DFT results

1. As2 B1 Ga1 (P-4m2): DFT-HSE06 calculated direct gap E<sub>g</sub>,dir 1.406 eV
2. Hf2 N3 Ta1 (P-6m2), fixed TaNb<sub>2</sub>N<sub>3</sub> cell: DFT (LDA) DOS near E<sub>F</sub> (about ±0.2 eV) 0.510 states/eV per atom
3. Se1 Zn1, +1% [111] uniaxial strain: LDA+SOC calculated direct gap E<sub>g</sub>,dir 0.939 eV [experimental value: unstrained Se1 Zn1 (F-43m): band gap = 2.69 eV (bulk, UV-Vis absorption)]
4. hexagonal close-packed Re, (10-10) in-plane biaxial strain of -3%: PET-MAD-S 1.6 (machine-learned potential) (remark: without LO-TO splitting) top zone-centre optical mode 150 cm⁻¹
5. Li2 N2 Zr1 (P-3m1), (0001) in-plane biaxial strain of -1.6%: DFT-PBEsol elastic constant C<sub>13</sub> 62.88 GPa, elastic constant C<sub>33</sub> 203.2 GPa, elastic constant C<sub>44</sub> 111.2 GPa, strain energy per atom 6.697 meV per atom, ⟨σ<sub>∥</sub>⟩ (tension positive) -6.819 GPa, VRH Poisson's ratio 0.175
6. Ni3 Si1 (Pm-3m), +1.6% [111] uniaxial strain: DFT (LDA) (remark: doubtful) DOS near E<sub>F</sub> (about ±0.2 eV) 0.444 states/eV per atom
7. In1 P1, +2.4% [111] uniaxial strain: SevenNet-l3i5+D3(BJ) (machine-learned potential) cell volume per atom 25.9 Å³/atom [experimental value: unstrained In1 P1 (F-43m): volume = 25.41 Å³/atom (diffraction)]
8. antifluorite K<sub>2</sub>Te: PBE+D3(BJ) cell volume per atom 44.0 Å³/atom [experimental value: volume = 46.50 Å³/atom (diffraction)]
9. HfTiC (R3m): DFT-r2SCAN calculated band gap E<sub>g</sub> 0.00 eV
10. hcp Ag (P6<sub>3</sub>/mmc), +3% [1-100] uniaxial strain: revPBE cell volume per atom 18.4 Å³/atom [experimental value: unstrained Ag (P63/mmc): volume = 17.81 Å³/atom (diffraction)]
11. LaMgBN (P4/nmm): DFT-PBE DOS near E<sub>F</sub> (about ±0.2 eV) 0.342 states/eV per atom
12. rock salt SrSe, +3% biaxial strain in (001), no Poisson relaxation: optB88-vdW strain energy per atom 18.37 meV per atom, ⟨σ<sub>∥</sub>⟩ (tension positive) 2.912 GPa
13. zinc-blende CdSe (F-43m): PW91 cell volume per atom 29.5 Å³/atom [experimental value: CdSe (P63mc): volume = 28.05 Å³/atom (diffraction)]
14. SrSi (Cmcm): DFT-PBEsol bulk modulus K 47 GPa
15. CrB-type CaSi: BLYP cell volume per atom 24.6 Å³/atom [experimental value: volume = 24.22 Å³/atom (diffraction)]
16. AlBNP (P3m1): GW (G0W0 from PBE) calculated band gap E<sub>g</sub> 2.10 eV